quartz-type BPO4 (P3121): calculated and measured properties

### Lattice constant c
| source | value | notes |
|---|---|---|
| DFT (PBE) | 10.06 Å | calculated |
| DFT (LDA) | 9.884 Å | calculated |
| DFT (r2SCAN) | 9.941 Å | calculated |
| DFT (PBEsol) | 9.972 Å | calculated |
| lab | 9.926 Å | quartz type, single crystal, rotating crystal and Weissenberg |

### Volume
| source | value | notes |
|---|---|---|
| the RPA on the volume (on r²SCAN's orbitals) | 9.42 Å³/atom | calculated |
| SevenNet-0 (machine-learned potential) | 9.96 Å³/atom | calculated |
| DFT (PBEsol) | 9.686 Å³/atom | calculated |
| hybrid DFT (HSE06) | 9.71 Å³/atom | calculated |
| PET-OMAD-S (machine-learned potential) | 9.699 Å³/atom | calculated |
| optB88-vdW | 9.495 Å³/atom | calculated |
| r²SCAN+rVV10 | 9.43 Å³/atom | calculated |
| DFT (r2SCAN) | 9.58 Å³/atom | calculated |
| MACE-MPA-0 (machine-learned potential) | 10.04 Å³/atom | calculated |
| r²SCAN0 | 9.45 Å³/atom | calculated |
| DFT (PBE) | 10 Å³/atom | calculated |
| PBE+D3 | 9.751 Å³/atom | calculated |
| DFT (LDA) | 9.361 Å³/atom | calculated |
| lab | 9.48 Å³/atom | diffraction |

### Lattice constant a
| source | value | notes |
|---|---|---|
| DFT (PBEsol) | 4.493 Å | calculated |
| DFT (r2SCAN) | 4.475 Å | calculated |
| DFT (LDA) | 4.437 Å | calculated |
| DFT (PBE) | 4.547 Å | calculated |
| lab | 4.46 Å | diffraction |

### Density
| source | value | notes |
|---|---|---|
| DFT (r2SCAN) | 3.06 g/cm³ | calculated |
| hybrid DFT (HSE06) | 3.01 g/cm³ | calculated |
| DFT (LDA) | 3.127 g/cm³ | calculated |
| r²SCAN+rVV10 | 3.11 g/cm³ | calculated |
| DFT (PBEsol) | 3.022 g/cm³ | calculated |
| r²SCAN0 | 3.1 g/cm³ | calculated |
| derived from the RPA on the volume (on r²SCAN's orbitals) | 3.106 g/cm³ | calculated |
| DFT (PBE) | 2.927 g/cm³ | calculated |
| lab | 3.069 g/cm³ | high-pressure trigonal, quartz form, X-ray density |
| lab | 3.05 g/cm³ | quartz type, sink-float |